CuGa2O(SeO3)3 (Pmna): calculated and measured properties

Volume. Experiment gives 13.09 Å³/atom (173 K, diffraction). Calculations give 13.18 Å³/atom with r2SCAN+U and 13.21 Å³/atom with r2SCAN.